AlGa4N2As3 (space group R3m), 15 GPa; r²SCAN; lattice parameter a 3.508 Å; c lattice constant 44.17 Å; ρ_calc 5.910 g cm⁻³; ⟨dNN⟩ 2.107 Å; shortest As–neighbor distance in the first coordination shell 2.268 Å; distance from arsenic to the furthest atom in its first coordination sphere 2.350 Å
LiMoPO (space group Pmma), +2.4% biaxial strain in the (100) plane, other dimensions held; GGA-PBEsol; electronic DOS in a window of about ±0.2 eV centered on the Fermi energy 0.639 states/eV per atom; elastic strain energy 8.343 meV per atom; average of the two in-plane principal stresses (tension taken as positive) 3.951 GPa
lithium hexahydridoplatinate(IV) (space group Fm-3m), [110] axis strained by +2%, remaining dimensions unchanged; vdW-DF-C09; computed lowest direct band-gap energy E_dir 4.242 eV
CrCuTe2 (space group Cm); MACE-MPA-0 (machine-learned potential) (remark: not the ground state); G_Hill 23.42 GPa; polycrystalline Young's modulus (Hill) 62.28 GPa; max. Γ phonon freq. (computed cell) 220.4 1/cm; Voigt-Reuss-Hill Poisson ratio ν_VRH 0.330; polycrystalline P-wave velocity 3.815 km s⁻¹; aggregate shear-wave velocity VS 1.923 km s⁻¹
VSi2 (space group I4/mmm); GGA-PBEsol; volume per atom 12.5 Å³ per atom [experiment: VSi2 (P6422): volume = 12.82 Å³/atom (diffraction)]
ZrTaCSn (space group P3m1), P3m1 ordering, 17% unlike pairs; MACE-MPA-0 (machine-learned potential); ΔEf -0.62 eV per atom
ordered Ba0.5Sr0.5TiO3 (space group R3m); GGA-PBEsol; lattice parameter a 5.570 Å; c lattice constant 13.68 Å; ρ_calc 5.649 g cm⁻³; ⟨dNN⟩ 2.057 Å
PbCaBa (space group P4/nmm); N12; ΔEf -0.42 eV per atom